First-principles data

NaAgCl2 (space group P3m1) / PBEsol / hole effective mass (harmonic mean over directions) 1.428 m₀
Mg2SnTiO6 (space group Pmm2) / r2SCAN / cell volume per atom 13 A^3/atom
BiAlO3 (space group R3m, no. 160), +1.5% [11-20] uniaxial strain / PET-OMat-S (machine-learned potential) / E_strained − E_unstrained -0.114 meV per atom / σ (uniaxial, tension positive) 0.557 GPa
SnGeSb4Se8 (space group Cm, no. 8) / SevenNet-0 (machine-learned potential) / cell volume per atom 29 A^3/atom
NbCo2Ni (space group Pmm2, no. 25) / PBE / theoretical density 8.924 g/cc / average nearest-neighbor distance 2.464 Å / unit-cell edge length a 2.676 Å / lattice constant b 3.571 Å / lattice parameter c 5.247 Å / avg. NN distance at the Nb site (12 neighbors) 2.649 Å
MoCd6 (space group Fm-3m) / vdW-DF / calculated energy band gap 0.0 eV
Sn4SSeTe2 (space group P2/m), +1.5% biaxial strain in the (001) plane / PET-OMAD-S (machine-learned potential) / cell volume per atom 28 A^3/atom
ZrCrN2 (space group P-3m1) / MACE-MPA-0 (machine-learned potential) (remark: not the ground state) / G_Hill 98.23 GPa / Young's modulus (Voigt–Reuss–Hill average) 251.1 GPa / elastic stiffness c11 291.6 GPa / elastic stiffness c12 61.19 GPa / elastic stiffness c13 155.2 GPa / elastic stiffness c33 495.7 GPa
Zr2V2WMo (space group C2/m, no. 12) / PBE / cell volume per atom 18 A^3/atom
In2PSb (space group P-4m2) / PBE / unit-cell edge length a 4.448 Å / lattice parameter c 6.314 Å / theoretical density 5.084 g/cc / average nearest-neighbor distance 2.684 Å
ordered MoS1.5Te0.5 (space group P3m1, no. 156) / LDA / cell volume per atom 19 A^3/atom
CdZnSc4O8 (space group F-43m) / MACE-MPA-0+D3(BJ) (machine-learned potential) / bulk modulus B0 156 GPa
antimony sulfoiodide (space group Pnma, no. 62), +1.5% [001] uniaxial strain / PBE+D3(BJ) / d_max from Sb to its first coordination shell 2.686 Å / mean strain normal to the load axis -0.312 %
CuPbBi2 (space group P4/mmm, no. 123) / PBE / mean density of states in a window of roughly ±0.2 eV centred on EF 0.474 states/eV per atom / ⟨vF⟩ 9.382 10⁵ m/s
SC16 copper(I) bromide, pressure: 6 GPa / PET-OMAD-S (machine-learned potential) (remark: without LO-TO splitting) / highest phonon wavenumber at q = 0 (without LO–TO splitting) 237 cm-1; vs lab value: CuBr (F-43m) at ambient pressure: highest zone-centre phonon 138 cm⁻¹ (single crystal, 80 K, Raman)
Y2PCl3 (space group P4/mmm), -1.5% biaxial strain in the (100) plane / PBE / mean density of states in a window of roughly ±0.2 eV centred on EF 0.217 states/eV per atom / E_strained − E_unstrained 6.207 meV per atom / average in-plane stress (tensile positive) -2.537 GPa
octalithium stannate (space group P6_3cm, no. 185) / rigid-ion Morse (force field) / G_Hill 21.37 GPa / Young's modulus (Voigt–Reuss–Hill average) 59.92 GPa / elastic stiffness c11 125.3 GPa / elastic stiffness c12 100.9 GPa / elastic stiffness c13 75.72 GPa / elastic stiffness c33 164.5 GPa
MnFe2Si (space group R-3m, no. 166), under biaxial strain of -1% in the (11-20) plane / PBE (remark: doubtful) / magnetic moment per atom 0.0 μB/atom; vs lab value: unstrained MnFe2Si (L2_1, Fm-3m): saturation moment per atom 0.44 μB
FeIr (space group R-3m), -1.5% biaxial strain in the (0001) plane / PET-OMat-S (machine-learned potential) / E_strained − E_unstrained 12.41 meV per atom / average in-plane stress (tensile positive) -10.85 GPa
high quartz (silica) / PET-OMAD-S (machine-learned potential) / cell volume per atom 14 A^3/atom; vs lab value: volume 13.23 Å³/atom (diffraction)
TaMo3S8 (space group Imm2) / r2SCAN+D3(BJ) / E_form -1.1 eV atom⁻¹
ordered Ge0.125Si0.875 (space group Cm, no. 8), under biaxial strain of +2.4% in the (001) plane / PBEsol / d_max from Ge to its first coordination shell 2.445 Å / out-of-plane strain ε⊥ for the (001) orientation -1.514 %
ordered Mo0.5W0.5Te2 (space group P-6m2, no. 187) / rev-vdW-DF2 / theoretical density 8.602 g/cc / average nearest-neighbor distance 2.734 Å / unit-cell edge length a 3.535 Å / lattice parameter c 14.09 Å / avg. NN distance at the Te site (3 neighbors) 2.734 Å
matlockite (PbFCl) (space group P4/nmm), -3% uniaxial strain along [001] / PBEsol (remark: without LO-TO splitting) / highest phonon wavenumber at q = 0 (without LO–TO splitting) 290 cm-1
NaLiMn4S8 (space group F-43m, no. 216), under biaxial strain of -1% in the (110) plane / PBEsol / magnetic moment per atom 0.7 μB/atom
SrAl2HfO6 (space group R32, no. 155), pressure: 8 GPa / r2SCAN / calculated energy band gap 4.5 eV
CsSnClI2 (space group Pmmm, no. 47) / GW (G0W0 from PBE) / calculated Eg^dir 2.747 eV
Na2PtI6 (space group Fm-3m, no. 225) / rSCAN / electron effective mass 0.32 m₀
Mg5ZnO6 (space group C2/m, no. 12), under biaxial strain of -2.4% in the (001) plane / rigid-ion Morse (force field) / E_strained − E_unstrained 12.42 meV per atom / average in-plane stress (tensile positive) -9.263 GPa
Sr2SnTiO6 (space group Pmm2, no. 25) / r2SCAN / E_form -2.9 eV atom⁻¹
Ta2MoHg (space group Fm-3m, no. 225), pressure: 4 GPa / PET-OMat-S (machine-learned potential) / lowest Γ-point phonon frequency excluding acoustic modes (imaginary reported as negative) 108.9 cm-1
Ba2AgAuBi2 (space group P-6m2) / LDA / lowest Γ-point phonon frequency excluding acoustic modes (imaginary reported as negative) 16.07 cm-1